formula; symmetry; system; functional; remark; result; measured
YPdInO4; I4mm; at the lattice parameters of LaPdInO4; r2SCAN meta-GGA; -; calculated band gap 0.32 eV; -
common salt; P63/mmc; hexagonal wurtzite as starting point; PET-OMat-S+D3(BJ) (machine-learned potential); -; E_f -2.01 eV per atom; NaCl (phase not stated): formation enthalpy -411.2 kJ/mol (standard enthalpy)
Ga7AlN8; P3m1; ε_biax = -1% in the (0001) plane; DFT (PBEsol); -; "lattice constant a 3.141 Å; unit-cell edge length c 20.75 Å; density 5.875 g/cm3; ⟨dNN⟩ 1.923 Å; shortest Al nearest-neighbour distance 1.892 Å; distance from Al to its farthest first-shell neighbor 1.906 Å"; -
C15 MgZn2; Fd-3m; started as R32; r2SCAN meta-GGA; -; V/N 16.0 Å3/atom; MgZn2 (P63/mmc): volume 16.23 Å³/atom (diffraction)
divanadium hydride; C222; biaxially strained by -2.4% in the (100) plane, cell otherwise fixed; PET-MAD-S 1.6 (machine-learned potential); -; "energy difference ΔE with respect to the unstrained lattice 14.28 meV per atom; average in-plane stress (tensile positive) -10.22 GPa"; -
Mn2AuZn; P4/mmm; uniaxial strain ∥ [110]: +0.75%; WC; not the ground state; magnetic moment per atom 1.92 μB/atom; -
MgCdSe2; P3m1; at the lattice parameters of MgCdS2; DFT-LDA; -; calculated minimum direct band gap 1.849 eV; -
CsKF2; R-3m; at the lattice parameters of CsAgF2; PW91; doubtful; mh* (harmonic average over directions) 2.925 m₀; -
TiS2; -; sheet, on the lattice of HfS2; DFT (PBE); -; ionization potential (IP) 6.32 eV; -
B3PAsSb; Imm2; -; DFT (PBEsol); -; CBM effective mass 0.32 m₀; -
hexagonal delafossite copper scandium oxide; -; ε_biax = -2% in the (0001) plane; DFT (PBE); -; V/N 12.7 Å3/atom; unstrained CuScO2 (P63/mmc): volume 12.74 Å³/atom (290 K, diffraction)
Li2TaNbO6; R3; biaxially strained by +2.4% in the (0001) plane, cell otherwise fixed; PBE0@PBE; -; calculated minimum direct band gap 6.702 eV; -